First-principles data

We ran HSE06+D3 on C2F3N (Cmc21) (at 3 GPa) and found that its theoretical smallest direct gap is 8.713 eV.
When monoclinic Zr4Fe2Pt2SbAs3 (C2, No. 5) (-4.5% (100) biaxial strain) is calculated with PET-MAD-S 1.6 (machine-learned potential), the volume is 17.9 Å³ per atom.
When Nb2VAu2 (I4/mmm) is calculated with r2SCAN+SOC, the density of states within about 0.2 eV of the Fermi level is 0.740 states/eV per atom.
We ran PBEsol on trigonal SnZn5Te6 (P3m1, No. 156) and found that its formation energy is -0.31 eV per atom.
We ran PBEsol on tetragonal UGeSe (I4/mmm, No. 139) (uniaxial [001] strain of +1.5%, laterally clamped) and found that its magnetic moment is 0.63 μB per atom.
When rhombohedral RbSmO2 (R-3m, No. 166) (-0.75% uniaxial deformation along [0001]) is calculated with HSE06, the largest spin moment on one atom is 5.003 μB.
We ran r2SCAN on wurtzite-stannite Cu2CdGeS4 (Pmn21) and found that its theoretical band gap is 0.82 eV. In the lab, it shows a band gap of 2.04 eV (powder, external quantum efficiency edge).
When tetragonal Sc3Cu2Hg (P4/mmm, No. 123) is calculated with PBEsol, the formation energy is -0.36 eV per atom.